DFT results

formula	space group	system	method	volume per atom [A^3/atom]	measured
full-Heusler YPd2Sn	-	-	HSEsol	19	volume 18.81 Å³/atom (diffraction)
AuAlS2	P42/m	-	PBEsol	25	-
hcp metallic lead	P63/mmc	initial structure: hcp	PBEsol	30	volume 29.31 Å³/atom (diffraction)
Mg3ZnS4	R-3m	-	optPBE-vdW	18	-